DFT results

ZrMo2O8 (Pmn21), -1.6% biaxial strain in the (001) plane; r2SCAN; orientationally averaged electronic relative permittivity εr,∞ 3.504; directionally averaged long-wavelength refractive index 1.872
PtAu (Pmma); N12; V/N 16.2 Å³/atom
WTiNb2C4 (Pmm2); HSE06; D(E) averaged from about 0.2 eV below to about 0.2 eV above EF 0.331 states/eV per atom
TaIrCoAl (R3m); AM05; calculated energy gap 0.00 eV
MgHfAu4Zn2 (P4/mmm); r2SCAN+SOC; ΔHf -0.44 eV atom⁻¹
cesium niobate (CsNbO3) (R3m), on the lattice of TlNbO3; PBEsol; lowest zone-center optical phonon frequency (negative if imaginary) 173.0 1/cm
In2BP3 (I-4m2), -3% uniaxial strain along [001]; r2SCAN; V/N 20.2 Å³/atom
NbHfTaC3 (Imm2); HSEsol; V/N 11.3 Å³/atom
Co5Ge (Amm2); r2SCAN; V/N 11.1 Å³/atom
HGaO2 (Cmc2_1); HSE06; calculated energy gap 5.19 eV; vs observed: HGaO2 (Pnma): band gap 4.9 eV (nanostructure, UV-vis absorption)
LuIn2GaN4 (P3m1); PBEsol (remark: doubtful); low-frequency dielectric constant 12.7
HgZn2SSe2 (Cm); HSEsol; calculated energy gap 1.32 eV
Ca2Zn3Al (Cm); r2SCAN; D(E) averaged from about 0.2 eV below to about 0.2 eV above EF 0.416 states/eV per atom; polarization-averaged intraband plasma energy 4.200 eV; (ρλ)_avg over directions 18.86 10⁻¹⁶ Ω m²
Hf2ZrIn (P4/mmm); HSE06; K0 97 GPa
CaIn2Se4 (Fd-3m); HSE06; V/N 28.5 Å³/atom
WTiGeSi3 (P4/mmm); PET-OMAD-S (machine-learned potential); ΔHf -0.43 eV atom⁻¹
La2Hf2O7 (C2/m); PBEsol+U; calculated energy gap 4.11 eV; vs observed: La2Hf2O7 (amorphous): optical gap 5.43 eV (film, indirect, annealed at 850 C, transmittance Tauc plot)
copper aluminum diselenide (CuAlSe2) (P4_2/m); GW (G0W0@r2SCAN); calculated Eg^dir 3.950 eV; vs observed: CuAlSe2 (I-42d): band gap 2.6 eV
AlB2-type yttrium disilicide, +1.6% uniaxial strain along [0001]; LDA (remark: without LO-TO splitting); highest Γ-point phonon frequency 432 1/cm
BiMoN3 (Cmcm), -3% biaxial strain in the (001) plane, other dimensions held; PBEsol (remark: without LO-TO splitting); highest Γ-point phonon frequency 874 1/cm
NbW2RuC4 (Cmm2); PBEsol; lowest zone-center optical phonon frequency (negative if imaginary) 182.9 1/cm; λ 0.230; mean free path le of conduction electrons at 300 K 9.724 nm
ordered GaP0.75Sb0.25 (P3m1); HSE06; calculated energy gap 0.32 eV
CoNiP (P-62m), on the lattice of RhNiP; AM05; D(E) averaged from about 0.2 eV below to about 0.2 eV above EF 0.762 states/eV per atom; spin polarization near EF -17.23 %; largest single-site spin moment (m_max) 0.099 μ_B
HfTi2C3 (P-3m1); PBEsol; ΔHf -0.61 eV atom⁻¹